DFT results

Within SevenNet-0 (machine-learned potential), tetragonal GaAlO$_{3}$ (space group I4/mcm) is found to have a volume of 9.9 Å³ per atom.
As measured, unstrained SiC (P63mc) has a volume of 10.34 Å³/atom (diffraction). Within CHGNet 0.3.0 (machine-learned potential), 2H-SiC (space group P63mc) (+1.5% biaxial strain in the (10-10) plane) is found to have a volume of 10.7 Å³ per atom.